First-principles data

Ni3 O4 Sr1 [R-3c] by PBE+U → a-axis lattice constant 8.156 angstrom, c lattice constant 10.16 angstrom
Mo1 S4 W1 [P-6m2] by rev-vdW-DF2 → VRH shear modulus G 41.90 GPa, polycrystalline Young's modulus (Hill) 101.6 GPa, elastic tensor component C11 233.6 GPa, elastic tensor component C12 54.75 GPa, elastic tensor component C13 11.00 GPa
Hg1 In1 [R-3m] by PBE → atomic volume 27.1 Å³/atom [experiment: volume 24.25 Å³/atom (diffraction)]
Ga3 In1 N4 [Pm], -2% uniaxial deformation along [010] by LDA → calculated energy band gap 0.74 eV [experiment: In0.25Ga0.75N (alloy, wurtzite, P63mc): band gap 2.71 eV (film, spectroscopic ellipsometry)]
Mg2 O6 Si1 Ti1 [R3] by r2SCAN (remark: doubtful: it includes the strain energy of another functional's geometry) → ΔHf -3.11 eV per atom
zinc-blende ZnS [F-43m], +1.6% equibiaxial strain in (001) by PET-OMAD-S (machine-learned potential) → atomic volume 19.5 Å³/atom [experiment: unstrained ZnS (F-43m): volume 19.09 Å³/atom (diffraction)]
Si7 Sn1 [Pmm2], at 2 gigapascals by GW (G0W0 from PBE) (remark: doubtful: the step to a band edge, which was taken from another method's bands, may not hold here) → calculated energy band gap 0.68 eV
Bi2 Ge1 Te4, two-dimensional structure by HSEsol (remark: doubtful) → ionization energy 5.55 eV
Cr1 N2 W1 [P-6m2], -0.5% equibiaxial strain in (0001) by PBE → electronic DOS in a window of about ±0.2 eV centered on the Fermi energy 0.780 states/eV per atom, average Fermi velocity 3.417 10⁵ m/s, spin polarization ratio near the Fermi energy 14.86 %, largest on-site spin moment 0.383 μ_B
As1 Br4 Cu1 [C2/m], at 1 gigapascals by PBE+D3(BJ) → calculated minimum vertical band gap 0.295 eV
Cd1 Se1 Te2 Zn2 [Cm] by vdW-DF2 → me* 0.06 m_e
Al1 In1 N8 Y6 [C2/m] by PBEsol → mh* (harmonic average over directions) 0.693 m_e
GaSbN2 [P3m1], at 0.5 GPa by GW (G0W0 from PBE) → calculated energy band gap 0.48 eV
S1 Te7 W4 [Pm] by rev-vdW-DF2 → atomic volume 24.6 Å³/atom
Mo1 O6 W1 [Amm2], -0.8% equibiaxial strain in (001) by PBEsol → strain energy 1.579 meV atom⁻¹, average of the two in-plane principal stresses (tension taken as positive) -2.290 GPa
Mg1 S6 Se2 Zn7 [P3m1], +1.5% equibiaxial strain in (0001) by HSE06 → calculated energy band gap 2.75 eV
Al1 N3 Sc2 [Immm] by PBEsol (remark: doubtful) → me* 0.31 m_e
w-BN [P63mc] by GW (G0W0 from PBE) → calculated energy band gap 6.85 eV [experiment: BN (hexagonal, P63/mmc): band gap 6.4 eV (approximate)]
Ba2 Cu3 O8 Y1 [P4/mmm] by WC → electronic DOS in a window of about ±0.4 eV centered on the Fermi energy 0.493 states/eV per atom
Cd3 Se1 Te2 [Imm2], +0.75% equibiaxial strain in (001) by PET-OMat-S+D3(BJ) (machine-learned potential) → atomic volume 32.7 Å³/atom
TlAlBi2 [P4/mmm] by PBEsol (remark: without LO-TO splitting) → highest optical phonon frequency at Γ 102 cm^-1
Ag7 Cu3 Pd2 Sn4 [Pm], -2.4% uniaxial deformation along [001] by PBEsol → electronic DOS in a window of about ±0.4 eV centered on the Fermi energy 0.312 states/eV per atom, axial stress under uniaxial loading (tensile positive) -1.770 GPa
Hf1 O6 Sn1 Zr1 [P3m1] by PBEsol → calculated energy band gap 2.38 eV
Hg2SSe [Cm] by PET-OMAD-S (machine-learned potential) (remark: without LO-TO splitting) → highest optical phonon frequency at Γ 263 cm^-1